Calculated properties

Pt2Al (space group Pmma)
functional: HSE12s
N(E) within ~0.4 eV of E<sub>F</sub>: 0.177 states/eV per atom

monoclinic RbZn<sub>2</sub>I<sub>5</sub> (space group C2)
functional: HSE06
electron band mass: 0.36 m₀

cubic TlPdF<sub>3</sub> (space group Pm-3m)
functional: MACE-MPA-0 (machine-learned potential)
Hill-averaged shear modulus G<sub>H</sub>: 19.85 GPa
E<sub>Hill</sub>: 54.02 GPa
c<sub>11</sub>: 108.6 GPa
c<sub>12</sub>: 42.42 GPa
c<sub>44</sub>: 13.93 GPa
Poisson's ratio (Hill): 0.360

PtCu3 (space group P4/nmm), +1.2% biaxial strain in the (001) plane
functional: PBEsol
computed electronic band gap: 0.00 eV
observed: unstrained PtCu3 (disordered fcc (A1), Fm-3m): band gap = 0 eV (metallic, no gap)

NbV7B8 (space group C2), +3% biaxial strain in the (001) plane
functional: r2SCAN
computed electronic band gap: 0.00 eV

triclinic Ba<sub>8</sub>Cu<sub>3</sub>Pd<sub>3</sub>Zn<sub>2</sub> (space group P1)
functional: HSE06
N(E) within ~0.4 eV of E<sub>F</sub>: 0.584 states/eV per atom

SrTaO2 (space group C2/m)
functional: vdW-DF-C09
enthalpy of formation: -2.19 eV atom⁻¹

ordered PdTe$_{0.5}$Se$_{0.5}$S (space group P1), under biaxial strain of +1% in the (001) plane, other dimensions fixed
functional: HSE06
computed E<sub>g</sub>^dir: 1.392 eV

orthorhombic carbon dioxide (CO<sub>2</sub>) (space group Pbcn)
functional: HSE06+D3
remark: doubtful: two programs disagree under rVV10
volume: 15.5 Å^3/atom
observed: CO2 (Pa-3): volume = 14.82 Å³/atom (150 K, diffraction)

orthorhombic AuAl (space group Cmcm)
functional: SG4
N(E) within ~0.2 eV of E<sub>F</sub>: 0.254 states/eV per atom
avg. Fermi velocity v<sub>F</sub>: 11.13 10⁵ m/s

CdGa2GeAs4 (space group I-42m), on the lattice of CdGa2SnAs4
functional: r2SCAN
c<sub>44</sub>: 44.97 GPa
Poisson's ratio (Hill): 0.208
polycrystalline longitudinal sound velocity: 4.384 km/s
speed of sound (shear waves, polycrystal): 2.663 km/s
Debye temperature derived from elastic moduli: 297.7 K

RhNiSi3Ge (space group Cm)
functional: LDA
remark: doubtful: it includes the strain energy of another functional's geometry
energy relative to the Pm ordering: 5.755 meV per atom

MoPt3Cu2 (space group P4/mmm)
functional: r2SCAN
lattice parameter a: 2.768 Å
unit-cell edge length c: 11.01 Å
calculated density: 15.92 g/cc
⟨d<sub>NN</sub>⟩: 2.662 Å
shortest Cu nearest-neighbour distance: 2.620 Å
longest Cu bond length in the first coordination shell: 2.768 Å

orthorhombic TiV<sub>2</sub>W (space group Immm), -2% isotropic strain within the (100) plane
functional: HSE12s
volume: 14.5 Å^3/atom

rhombohedral VTi<sub>3</sub>Te<sub>8</sub> (space group R-3m)
functional: MACE-MPA-0 (machine-learned potential)
remark: doubtful: it includes the strain energy of another functional's geometry
enthalpy of formation: -0.62 eV atom⁻¹

monoclinic HgInAs (space group C2/m)
functional: PBEsol
lattice parameter a: 5.848 Å
lattice constant b: 5.721 Å
unit-cell edge length c: 8.866 Å
calculated density: 9.225 g/cc
⟨d<sub>NN</sub>⟩: 2.786 Å
conventional-cell β: 108.7 °

orthorhombic Mg<sub>2</sub>Cd<sub>3</sub>SSe<sub>4</sub> (space group Imm2)
functional: PBEsol
lowest zone-center optical phonon frequency (negative if imaginary): 38.31 cm⁻¹

tetragonal MgY<sub>2</sub> (space group I4/mmm)
functional: SevenNet-0 (machine-learned potential)
volume: 29.4 Å^3/atom

tetragonal LaCu<sub>2</sub>Ga<sub>2</sub> (space group P4/nmm)
functional: PBEsol
volume: 17.8 Å^3/atom

WMoIr2Co4 (space group Amm2), -1% biaxial strain in the (001) plane
functional: MACE-MPA-0 (machine-learned potential)
volume: 12.6 Å^3/atom

MnN (space group I4/mmm), +2% biaxial strain in the (001) plane
functional: PET-OMat-S (machine-learned potential)
volume: 8.7 Å^3/atom

monoclinic Ga<sub>4</sub>Al<sub>2</sub>P<sub>3</sub>As<sub>3</sub> (space group Pm), +3.6% axial strain along [100] at fixed cross-section
functional: LDA
hole conductivity effective mass (directional harmonic mean): 0.142 m₀

V2MoS6 (space group P-1)
functional: rVV10
computed electronic band gap: 0.00 eV

triclinic C<sub>4</sub>H<sub>8</sub>N<sub>10</sub>S<sub>8</sub> (space group P-1)
functional: rVV10
enthalpy of formation: 0.15 eV atom⁻¹